Calculated properties

According to DFT-r2SCAN, ScZrAl2 (R3m) has a volumetric mass density of 4.09 g/cm3, an energy above the convex hull of competing phases of 13 meV atom⁻¹, a cohesive energy per atom of 4.72 eV atom⁻¹ and an electronic DOS g(EF) of 0.53 per eV per atom.

At the DFT-PBE level, TiIrBe2 (Fm-3m, no. 225) shows a ΔHf of -0.55 eV atom⁻¹.

According to r²SCAN+rVV10, AcCl2F (P63/mmc, no. 194) has a volumetric mass density of 5.26 g/cm3, an energy above the convex hull of competing phases of 39 meV atom⁻¹ and a cohesive energy per atom of 5.29 eV atom⁻¹.

At the DFT-PBEsol level, Ca4Hg3Fe2O10 (R-3m) shows a volume per atom of 15.0 Å3/atom.

At the DFT-PBE level, lanthanum orthochromite (R-3, no. 148) shows a volume per atom of 13.4 Å3/atom. Experiment gives LaCrO3 (Pnma) a volume of 11.77 Å³/atom (diffraction).

At the DFT-PBE level, chromium germanium tritelluride (R-3, no. 148) shows a volume per atom of 31.4 Å3/atom. Experiment gives it a volume of 27.36 Å³/atom (270 K, diffraction).

According to DFT-PBE, BaHgS2 (Pmc21, no. 26) has a ΔHf of -1.20 eV atom⁻¹.

At the r²SCAN linear response, mean field level, CdFeOCl3 (P2/m, no. 10) (transition: Néel) shows a Néel temperature in the mean-field approximation (linear response) of 1618 K.

According to r²SCAN+D4, C3H7O3Br (P1, no. 1) has a calculated bandgap energy of 3.86 eV.

According to PBEsol+U+V, Cs2CuFeBr6 (I4/mmm, no. 139) (element: Fe) has a mean Hubbard parameter U from linear-response calculations of 6.05 eV, a linear-response inter-site V averaged over the ligands of 0.36 eV and a d character of the VBM (PBEsol+U+V) of 53 %.

At the DFT-r2SCAN level, TaMoC (P21/c, no. 14) shows a volume per atom of 13.1 Å3/atom.

According to r²SCAN+U, BaCa2TiO5 (I4/mcm) has a net spin moment of 0.00 μ_B/atom.

At the DFT-r2SCAN level, monoclinic hafnium(IV) oxide shows a volume per atom of 11.5 Å3/atom. As measured, it has a volume of 11.53 Å³/atom (diffraction).

According to DFT-HSE06, hexagonal samarium manganite (remark: 4f moments left out) has a net spin moment of 0.27 μ_B/atom.

According to r²SCAN+U+rVV10, TlWOCl4 (C2/m, no. 12) has a maximum atomic magnetic moment μ_max of 0.41 μB, a saturation magnetisation μ_0M_s of 0.00 T and an E(lowest non-FM order) − E(FM) of -2 meV per magnetic atom.

According to DD-r²SCANH with spin-orbit coupling, Li2Mg2GeO5 (P21) has a difference between the lowest direct and fundamental band gaps (E_dir − Eg) in DD-r2SCANH of 0.00 eV.